Computed values

According to r2SCAN+rVV10, beta-ZrSi (Cmcm) has a volume per atom of 17.5 Å^3/atom. As measured, it has a volume of 17.49 Å³/atom (diffraction).
According to r2SCAN+rVV10, orthorhombic AsHgS$_3$Tl (No. 64) has a formation energy from the elements of -0.30 eV per atom.
At the VASP (PBEsol with hybrid band edges) level, zinc-doped GaAs with a dopant concentration of 10^18.1 cm⁻³, annealed at 500 °C after growth at 750 °C, an anion share of 0 and a hydrogen partial pressure of 10^−2 bar shows a log10 of the p-type carrier density in 1/cm³ of 18.04, an acceptor ionization energy of 0.0223 eV, a common logarithm of the compensating charge per cubic centimetre of 13.43 and a chemical potential excess over saturation of -0.391 eV.
According to DFT-PBE, a tetragonal dimolybdenum boride(101) slab has a work function Φ of 4.05 eV.
At the DFT-r2SCAN level, tetragonal GeHfO$_6$Sr$_2$ (No. 87) shows a volume per atom of 12.3 Å^3/atom.
At the DFT-r2SCAN level, Ge: germanium with 4 O and 1 Sn added, and 1 Ge removed, structure 93d648 shows an energy relative to the starting structure of -1.70 eV.
At the DFT-r2SCAN level, trigonal Pd$_2$PtRb$_2$ (No. 164) shows a formation energy from the elements of -0.09 eV per atom.
At the DFT-HSE06 level, rhombohedral BiCr$_2$LiO$_8$ (No. 146) shows a theoretical minimum direct band gap of 3.53 eV.
According to VASP (PBE), the negatively charged NV center in cubic SiC with Sn at both a side site and a back site and strain components of +2%, +2% and −1% has a ZFS parameter D of 1559 MHz, a ¹³C isotropic hyperfine constant a at the C1 site of 93.7 MHz and a ¹³C hyperfine dipole–dipole term b at the C1 position of 17.6 MHz.
According to PBEsol ΔSCF, scaled to measurement, hexagonal CaN$_7$Si$_4$Y (No. 173) has a lowest Ce³⁺ 4f–5d absorption energy of 2.41 eV and a Ce³⁺ 5d → 4f emission band position of 1.88 eV.
At the r2SCAN+D4 level, CdI (P21/m) shows a theoretical electronic band gap of 2.37 eV.
According to DFT-r2SCAN, β-GaO(OH) (Pmn21) has a volume per atom of 7.9 Å^3/atom. When GaO(OH) (Pnma) is measured, the volume is 8.21 Å³/atom (303 K, diffraction).